Calculated properties

Task: estimate the SevenNet-l3i5 (machine-learned potential) result for Ta2Nb2CrN5 (space group C2/m, monoclinic).
Answer: bulk elastic modulus 224 GPa

Task: estimate the LDA result for hcp Au (space group P6_3/mmc, hexagonal) (biaxial ε_∥ = -0.5%, (11-20) plane).
Answer: calculated energy gap 0.0 eV
In the lab, unstrained Au (phase not stated) shows a band gap of 0 eV (a metal, no gap).

Task: estimate the PBEsol result for WRuCo6 (space group P-6m2, hexagonal).
Answer: calculated energy gap 0.0 eV

Q: What does rigid-ion Morse (force field) give for ordered Mg0.25Zn0.75O (space group I-42m, tetragonal) (biaxial ε_∥ = -0.75%, (100) plane)?
A: The strain energy is 0.328 meV per atom and the mean in-plane stress (negative in compression) is -0.604 GPa.

Q: What does rev-vdW-DF2 give for TaSnPtS6 (space group P3m1, trigonal) (uniaxially strained by -3% along [1-100], zero transverse strain)?
A: The average nearest-neighbor distance is 2.462 angstrom, the shortest Pt–X distance (X in the first shell) is 2.373 angstrom and the longest center-to-vertex distance in the Pt coordination polyhedron is 2.388 angstrom.

Task: estimate the SevenNet-l3i5 (machine-learned potential) result for Cu3Bi2PS6 (space group P-3m1).
Answer: heat of formation 0.0 eV/atom

Task: estimate the MACE-MPA-0 (machine-learned potential) result for Ir2NiCu3 (space group P-3m1).
Answer: lowest zone-center optical phonon frequency (negative if imaginary) 52.84 cm⁻¹

Q: What does PET-MAD-S 1.6 (machine-learned potential) give for Bi4TeSe3 (space group R-3m) (remark: without LO-TO splitting)?
A: The highest optical phonon frequency at Γ is 133 cm⁻¹.

Task: estimate the PBEsol result for L12 Fe3Ga (space group Pm-3m, cubic) (biaxial ε_∥ = -1.5%, (001) plane).
Answer: magnetic moment 1.7 μ_B/atom

Q: What does TPSS give for Hf4Sn2SiGeO16 (space group P-4m2) (+1.6% uniaxial strain along [110])?
A: The calculated lowest direct bandgap is 3.485 eV.

Q: What does PBE give for MnO2 (space group P42nm) (-1.5% biaxial strain in the (001) plane)?
A: The maximum site-projected spin moment is 2.236 Bohr magnetons, the strain energy is 5.081 meV per atom and the mean in-plane stress (negative in compression) is -5.781 GPa.
Measurements on unstrained MnO2 (rutile, P42/mnm) find an ordered moment of 2.34 μB (for Mn, neutron scattering).

Q: What does PBEsol give for B4N3Sb (space group Pmm2, orthorhombic)?
A: The heat of formation is -0.2 eV/atom.

Task: estimate the LDA result for 2H-WSSe (space group P6_3mc, hexagonal).
Answer: calculated energy gap 0.7 eV
Experiment gives WSSe (P3m1) an optical gap of 1.9 eV (film, 1 layer, 0 K, photoluminescence).

Q: What does rev-vdW-DF2 give for GeF2 (space group P2_12_12_1, orthorhombic) (+1.5% strain applied along the [001] axis)?
A: The longest center-to-vertex distance in the F coordination polyhedron is 1.921 angstrom and the average lateral strain is -0.309 %.

Task: estimate the CHGNet 0.3.0+D3(BJ) (machine-learned potential) result for MgAgP (space group Pnma, orthorhombic) (biaxial ε_∥ = -1.5%, (001) plane).
Answer: strain energy 2.278 meV per atom and mean in-plane stress (negative in compression) -1.503 GPa

Task: estimate the HSE06@PBE result for an ultrathin sheet of ZrSnS4 (uniaxially strained in-plane by +1.6%, normal to a shortest lattice vector).
Answer: calculated lowest direct bandgap 1.801 eV

Q: What does PET-OMat-S (machine-learned potential) give for InGa2N3 (space group P3m1, trigonal)?
A: The C44 is 72.12 GPa, the polycrystalline Poisson's ratio ν (Hill average) is 0.258, the empirical Vickers hardness estimate is 12.58 GPa, the aggregate compressional wave velocity V_P is 6.402 km/s, the transverse elastic wave velocity in the polycrystal is 3.659 km/s and the Debye temperature derived from elastic moduli is 512.5 K.

Q: What does PBE give for CuPt-ordered GaP0.5As0.5 (space group R3m, rhombohedral)?
A: The Debye temperature derived from elastic moduli is 365.7 K.

Task: estimate the PBE result for ordered Ga0.75Al0.25Sb (space group R3m, rhombohedral).
Answer: heat of formation -0.2 eV/atom

Task: estimate the vdW-DF result for ScGe2SbSe5 (space group P3m1, trigonal).
Answer: V/N 27 Å3/atom

Task: estimate the PBE+D3(BJ) result for Pt3Se4Te2 (space group P-3m1, trigonal) (remark: doubtful: the k-mesh, or the interpolation on it, may be too coarse).
Answer: N(E) within ~0.2 eV of E_F 0.308 states/eV per atom

Task: estimate the GLLB-SC result for an ultrathin sheet of WS2 (+0.8% in-plane biaxial strain).
Answer: calculated lowest direct bandgap 2.232 eV

Q: What does PBEsol give for AgCu2Sn (space group Pmn2_1, orthorhombic) (biaxial ε_∥ = -1%, (001) plane)?
A: The longest center-to-vertex distance in the Cu coordination polyhedron is 3.037 angstrom and the perpendicular strain ε_⊥ along the (001) normal is 1.239 %.

Q: What does LAK give for BaMnZn2 (space group P4/mmm, tetragonal) (spin-paired calculation)?
A: The N(E) within ~0.4 eV of E_F is 1.049 states/eV per atom.

Q: What does SevenNet-l3i5 (machine-learned potential) give for Al2O3 (space group R3m) (+1.5% biaxial strain in the (0001) plane)?
A: The strain energy is 6.721 meV per atom and the mean in-plane stress (negative in compression) is 7.470 GPa.

Task: estimate the r2SCAN result for LaYIn2O6 (space group P3m1, trigonal) (at 6 gigapascals).
Answer: electron effective mass m* 0.36 mₑ

Task: estimate the PBEsol result for Sc2BN3 (space group P-3m1, trigonal).
Answer: heat of formation -0.9 eV/atom

Task: estimate the r2SCAN+D3(BJ) result for GaB3N4 (space group C2/m).
Answer: unit-cell edge length a 27.28 angstrom, b-axis length 2.616 angstrom, c-axis length 4.476 angstrom, mass density 3.297 g/cm3, average nearest-neighbor distance 1.507 angstrom and cell angle beta (conventional cell) 94.22 degrees

Task: estimate the PBEsol result for TiNbN2 (space group C2/m, monoclinic).
Answer: calculated energy gap 0.0 eV

Q: What does PBEsol give for AlH3 (space group R-3c, rhombohedral)?
A: The lowest zone-center optical phonon frequency (negative if imaginary) is 285.8 cm⁻¹.

Task: estimate the SevenNet-l3i5 (machine-learned potential) result for CrFe2 (space group Fmmm, orthorhombic) (remark: doubtful: it relaxed to a cell whose proportions differ from the given one's by over 8%).
Answer: heat of formation -0.1 eV/atom

Q: What does PBEsol give for ordered W0.125Mo0.875N (space group P-6m2, hexagonal) (uniaxially strained by +1% along [0001], zero transverse strain)?
A: The average nearest-neighbor distance is 2.150 angstrom, the shortest N–X distance (X in the first shell) is 2.125 angstrom and the longest center-to-vertex distance in the N coordination polyhedron is 2.242 angstrom.